Crystal & Symmetry & System & Method & Remark & Result & observed \\
\hline
Co2Cu4PdPt & P4mm & - & SevenNet-0 (machine-learned potential) & - & volume 12.6 Å³/atom & - \\
CdTe2Zn & P3m1 & ε_[1-100] = +0.8%, uniaxial & SevenNet-l3i5 (machine-learned potential) & - & volume 33.1 Å³/atom & - \\
CsTlCl3 & Fm-3m & -3% biaxial strain in the (001) plane & r2SCAN & - & volume 33.2 Å³/atom & - \\
Hf4N5Zr & R-3m & (010)-plane biaxial strain: +3%, cell clamped out of plane & PBEsol & - & density of states within about 0.2 eV of the Fermi level 0.324 states/eV per atom; energy relative to the unstrained cell 39.73 meV/atom; mean in-plane stress, positive in tension 17.41 GPa & - \\
CaZnO2 & P3m1 & - & PBE & - & calculated smallest direct gap 1.518 eV & - \\
MgO6Sn2Zn & Pmc2_1 & - & HSE06@PBE & - & calculated smallest direct gap 3.001 eV & - \\
MoSe2 & - & 2D sheet & HSE06@PBE & - & calculated smallest direct gap 1.914 eV & - \\
HP3-S2Si & - & ε_[100] = -3%, uniaxial & HSEsol & - & calculated band gap 3.76 eV & - \\
AgCuN & P6_3/mmc & - & PBEsol & - & density of states within about 0.2 eV of the Fermi level 0.614 states/eV per atom & - \\
NW & P6_3/mmc & -1.5% isotropic strain within the (0001) plane & PBEsol & - & volume 9.8 Å³/atom & unstrained NW (P-6m2): volume 10.23 Å³/atom (diffraction) \\
As5Ga4In & I-4m2 & - & LDA & doubtful: the gap is so narrow that the bands may be crossed or inverted & calculated band gap 0.12 eV & Ga0.8In0.2As (alloy, F-43m): band gap 1.13 eV (film, 300 K, direct, epitaxial single crystal on (100) GaAs, n = 1e17 to 1e18 cm-3, electroreflectance) \\
In4SSe3 & Pm & - & PBE+D3(BJ) & - & calculated band gap 0.37 eV & - \\
InSbTe3 & Amm2 & - & SevenNet-l3i5 (machine-learned potential) & - & formation energy -0.13 eV/atom & - \\
Hf3O8Si & Immm & - & PBEsol & - & longest distance from Si to its first shell of neighbours 1.913 Å & - \\
Na2NbO6Ta & R3 & -1.5% isotropic strain within the (0001) plane & PET-OMat-S (machine-learned potential) & - & volume 13.2 Å³/atom & - \\
ε-CoSi & - & - & PET-MAD-S 1.6 (machine-learned potential) & - & volume 10.5 Å³/atom & - \\
t-O2Zr & - & +2% isotropic strain within the (001) plane & HSE06@PBE & - & calculated band gap 5.65 eV & unstrained O2Zr (tetragonal, P42/nmc): band gap 5.8 eV \\
WMoS2Se2 & P3m1 & +2.4% biaxial strain in the (0001) plane & rev-vdW-DF2 & - & energy relative to the unstrained cell 16.33 meV/atom; mean in-plane stress, positive in tension 5.416 GPa & - \\
GaN & - & - & PBE+D3(BJ) & - & volume 11.7 Å³/atom & volume 11.52 Å³/atom (diffraction) \\
MoSe2Te2Ti & Pm & at 1 GPa & PBE+D3(BJ) & - & volume 21.9 Å³/atom & - \\
CuGaSe2 & I4_1/amd & - & PBEsol & - & formation energy -0.27 eV/atom & CuGaSe2 (I-42d): formation enthalpy -316.6 kJ/mol \\
Ga2SeTe & P3m1 & - & r2SCAN+D3(BJ) & - & hole mass (harmonic mean over directions) 0.283 m_e; shear modulus (Hill average) 17.84 GPa; Young's modulus (Hill average) 43.61 GPa; elastic constant C11 89.75 GPa; elastic constant C12 22.78 GPa & - \\
Ni7Si4 & P-6m2 & -0.5% biaxial strain in the (0001) plane & WC & - & density of states within about 0.4 eV of the Fermi level 0.472 states/eV per atom & - \\
GaAl2P3 & I-4m2 & - & PBE & - & hole mass (harmonic mean over directions) 0.295 m_e & - \\